Computed values

Q: What does r2SCAN give for TaMoB2 (C2)?
A: The DOS within ~0.4 eV of E_F is 0.337 states/eV per atom.

Task: estimate the r2SCAN result for KNaO (P4/nmm, tetragonal).
Answer: atomic volume 16.2 A^3/atom

Q: What does SCAN give for TiZr3Ga2 (Fmm2) (on the lattice of HfZr3Ga2)?
A: The DOS within ~0.2 eV of E_F is 1.069 states/eV per atom.

Q: What does r²SCAN+rVV10 give for K2GeMoN4 (I-4, tetragonal)?
A: The formation energy per atom is -0.51 eV per atom.

Q: What does MEAM (force field) give for cubic TiAl3 (+1% uniaxial strain along [110], other dimensions held)?
A: The softest optical mode frequency at q = 0 (negative if unstable) is 217.3 cm^-1.

Q: What does HSE06 give for B19 MoRh (Pmma)?
A: The DOS within ~0.2 eV of E_F is 0.607 states/eV per atom and the Fermi velocity averaged over the Fermi surface is 6.324 10⁵ m/s.

Task: estimate the CAM-B3LYP result for NaAlPH (P63mc, hexagonal).
Answer: softest optical mode frequency at q = 0 (negative if unstable) 76.83 cm^-1

Task: estimate the MS1 result for YNi4Ge (Cmmm, orthorhombic).
Answer: atomic volume 13.6 A^3/atom

Q: What does PBEsol on HSE06 bands with spin–orbit coupling give for SrMg2AsSb (P3m1, trigonal)?
A: The isotropically averaged electron mobility μ_e at 300 K is 85.15 cm²/Vs, the μ_e,ab (300 K) is 113.6 cm²/Vs, the electron mobility along the c axis at 300 K is 28.25 cm²/Vs, the 300 K hole mobility μ_p, avg. over crystal directions is 137.7 cm²/Vs, the in-plane (ab) hole mobility at 300 K is 175.5 cm²/Vs and the out-of-plane (c-axis) hole mobility at 300 K is 61.92 cm²/Vs.

Task: estimate the PBEsol result for SrNiF6 (R-3m, rhombohedral) (-1.5% biaxial strain in the (11-20) plane).
Answer: atomic volume 11.9 A^3/atom
Experimentally, unstrained SrNiF6 (R-3m) has a volume of 12.02 Å³/atom (diffraction).

Task: estimate the LC-ωPBE result for Eu2FeH6 (Fm-3m, cubic) (+1% biaxial strain in the (001) plane, other dimensions held).
Answer: net spin moment 1.56 μ_B/atom

Q: What does r2SCAN give for K2ScSbTe3S (Pm, monoclinic)?
A: The softest optical mode frequency at q = 0 (negative if unstable) is 49.42 cm^-1, the mean high-frequency relative permittivity is 8.318 and the mean long-wavelength refractive index is 2.884.